According to PBEsol, diamond cubic Si (Fd-3m) has a computed VBM–CBM gap of 0.47 eV. Experimentally, it has a band gap of 1.12 eV (cubic, 298 K).
According to PBEsol, zinc-blende CdS (F-43m) has a volume of 24.8 Å³ per atom. As measured, it has a volume of 24.81 Å³/atom (diffraction).